Calculated properties

- rhombohedral Bi (R$\bar{3}$m, #166): r2SCAN+D4 elastic constant C33 30.4 GPa, elastic constant C44 14.4 GPa, elastic constant C66 26.3 GPa; vs experiment: C33 = 38.1 GPa (301 K), C44 = 11.3 GPa (single crystal, 300 K), C66 = 17.65 GPa (trigonal, single crystal)
- K (Im$\bar{3}$m, #229): revPBE elastic constant C33 3.6 GPa, elastic constant C44 2.5 GPa, elastic constant C66 2.5 GPa; vs experiment: C44 = 1.9 GPa (300 K)
- wurtzite BeO (P63mc): vdW-DF2 elastic constant C33 463 GPa, elastic constant C44 141 GPa, elastic constant C66 163 GPa; vs experiment: C33 = 494 GPa (bromellite), C44 = 152 GPa (wurtzite (bromellite)), C66 = 152 GPa (single crystal)
- InAs: BEEF-vdW elastic constant C33 66.4 GPa, elastic constant C44 32.1 GPa, elastic constant C66 32.1 GPa; vs experiment: C44 = 39.5 GPa (293 K)
- CuMnO2 (C2/m): HSE06+D3 elastic constant C33 416 GPa, elastic constant C44 25.3 GPa, elastic constant C66 50.1 GPa
- diaspore (AlO(OH)): optB88-vdW elastic constant C33 258 GPa, elastic constant C44 93.8 GPa, elastic constant C66 124 GPa
- rock-salt BaO: BLYP elastic constant C33 104 GPa, elastic constant C44 37.3 GPa, elastic constant C66 37.3 GPa; vs experiment: C44 = 34 GPa (NaCl structure)
- PbCrO4 (P21/c): MS2 elastic constant C33 66.6 GPa, elastic constant C44 25.7 GPa, elastic constant C66 17.5 GPa